Formula; Symmetry; Case; observed; Functional; Result
TiW; Cmmm; -; -; PET-OMat-S (machine-learned potential); lowest optical phonon at the zone centre (negative if imaginary) 142.9 cm⁻¹
GeO3Pb; Cm, No. 8; -1% uniaxial strain along [100]; unstrained GeO3Pb (R-3): volume 17.08 Å³/atom (293 K, diffraction); PBE; volume 16.4 Å³/atom
GeSiO4; C2; +1.5% biaxial strain in the (001) plane; -; PBEsol; volume 16.2 Å³/atom
Ti3SSe5; P3m1; -; -; rVV10; density of states within about 0.2 eV of the Fermi level 0.295 states/eV per atom
Ge3LiO4; Cmmm, No. 65; at 20 GPa; -; WC; density of states within about 0.2 eV of the Fermi level 0.209 states/eV per atom
AlAuO2; R-3m, No. 166; -; -; PBEsol+U+D3; electron effective mass 0.53 m_e
AlGa2N3; P63mc, No. 186; -; AlGa2N3 (alloy, P63mc): band gap 4.09 eV (film, photoluminescence peak); HSEsol; theoretical smallest direct gap 3.808 eV
CuMg4Se5; I4/mmm, No. 139; -; -; PBE; volume 20.6 Å³/atom